Task: estimate the DFT-PBEsol result for GaAl7P8 [Pm] (+2% uniaxial strain along [010]).
Answer: conduction-band effective mass 0.32 m_0

Q: What does SevenNet-0 (machine-learned potential) give for B1 ScN (+1.5% biaxial strain in the (001) plane) (remark: without LO-TO splitting)?
A: The maximum zone-center phonon frequency (no LO-TO splitting) is 236 cm-1.
Experimentally, ScN (Fm-3m) has a highest zone-centre phonon of 340.7 cm⁻¹ (film, spectroscopic ellipsometry).

Q: What does DFT (LDA) give for Rb₂Te [P6₃/mmc] (at 6 GPa)?
A: The calculated band-gap energy is 1.9 eV.
Measurements on Rb2Te (phase not stated) at ambient pressure find a band gap of 3.3 eV.

Task: estimate the DFT-PBE result for Ge₅SiN₈ [I4̄] (+1.5% biaxial strain in the (001) plane).
Answer: a-axis lattice constant 6.935 Å, c-axis length 6.659 Å, volumetric mass density 5.219 g/cm3, avg. NN distance rNN 1.825 Å, shortest center-to-vertex distance in the Si coordination polyhedron 1.770 Å and longest Si–X distance (X = first-shell neighbor) 1.770 Å